First-principles data

Q: What does PBEsol give for Bi2ScAlO6 in P4/mmm, tetragonal (pressurized to 6 GPa)?
A: The calculated min. direct gap is 1.024 eV.

Q: What does PBEsol give for Sr2TiSnO6 in P4/mmm, tetragonal (pressurized to 6 GPa)?
A: The calculated min. direct gap is 3.154 eV.

Task: estimate the PBE0@PBE result for ordered Ge0.3125Si0.6875 in Pm, monoclinic (under biaxial strain of +1% in the (001) plane, other dimensions fixed).
Answer: calculated min. direct gap 1.777 eV

Q: What does HSE03 give for TiSnS4 in P-6m2, hexagonal?
A: The calculated min. direct gap is 1.191 eV.

Q: What does vdW-DF2 give for InB2N3 in R-3c, rhombohedral?
A: The calculated min. direct gap is 2.331 eV.

Task: estimate the GW (G0W0 from PBE) result for HfSnS2Se2 in P3m1.
Answer: calculated min. direct gap 1.499 eV

Experimentally, GaN (zincblende, F-43m) at ambient pressure has a band gap of 3.27 eV (direct).
Q: What does r2SCAN give for beta-GaN (pressurized to 4 GPa)?
A: The calculated min. direct gap is 2.270 eV.

When Cu2O (Pn-3m) is measured, the band gap is 2.17 eV.
Task: estimate the HSE06+D3(BJ) result for Cu2O in Pn-3m.
Answer: calculated min. direct gap 2.111 eV

Task: estimate the AM05 result for BaSrHf2O6 in P4/mmm, tetragonal.
Answer: calculated min. direct gap 3.810 eV

Q: What does HSE06@PBE give for MgZn2Te3 in P6_3mc, hexagonal (at the lattice parameters of CdZn2Te3)?
A: The calculated min. direct gap is 2.216 eV.

Q: What does HSE06@PBE give for LiH2OI in Cmcm, orthorhombic?
A: The calculated min. direct gap is 4.796 eV.

Task: estimate the GW (G0W0 from PBE) result for Al3PAs2 in P3m1.
Answer: calculated min. direct gap 2.859 eV

Task: estimate the r2SCAN result for HgZnSeTe in P3m1, trigonal (remark: doubtful: the gap is so narrow that the bands may be crossed or inverted).
Answer: calculated min. direct gap 0.135 eV

Q: What does PW91 give for PbAl2ZrO6 in Imm2, orthorhombic (-3% (010) biaxial strain)?
A: The calculated min. direct gap is 3.256 eV.

Q: What does HSE06@PBE give for CdZn2SSe2 in P3m1 (at 0.5 GPa)?
A: The calculated min. direct gap is 2.249 eV.

In experiments on Al0.5Ga1.5O3 (alloy, monoclinic beta, C2/m), the band gap is 5.15 eV (film, XPS energy loss onset).
Q: What does PBEsol give for ordered Al0.5Ga1.5O3 in R3, rhombohedral (under biaxial strain of +1.6% in the (10-10) plane, other dimensions fixed)?
A: The calculated min. direct gap is 3.111 eV.

Task: estimate the HSE06@PBE result for GaAl2As3 in Imm2, orthorhombic (pressurized to 1.5 GPa).
Answer: calculated min. direct gap 2.361 eV

Q: What does PBEsol give for Ba2SrSeO6 in R-3?
A: The calculated min. direct gap is 2.663 eV.

As measured, YTaO4 (C2/c) has a band gap of 5.0 eV (transmittance).
Task: estimate the PBE0@PBE result for YTaO4 in Pbcn, orthorhombic.
Answer: calculated min. direct gap 6.005 eV

Experiment gives BN (hexagonal (layered), P63/mmc) a smallest direct gap of 6.42 eV (film, 300 K, photocurrent excitation spectroscopy).
Task: estimate the GW (G0W0 from PBE) result for BN in Fmm2.
Answer: calculated min. direct gap 6.220 eV

Q: What does PBE0@PBE give for BiAlO3 in R3m, rhombohedral (-1.5% (0001) biaxial strain)?
A: The calculated min. direct gap is 4.689 eV.

Task: estimate the vdW-DF-C09 result for PbSnSSe in Amm2, orthorhombic (uniaxial strain ε = +0.8% along [100]).
Answer: calculated min. direct gap 0.597 eV

Task: estimate the HSE06 result for AlCu2InO4 in P-3m1, trigonal (-1.6% (0001) biaxial strain).
Answer: calculated min. direct gap 3.355 eV

Q: What does HSE03 give for Y2S2Se in P-3m1, trigonal?
A: The calculated min. direct gap is 2.471 eV.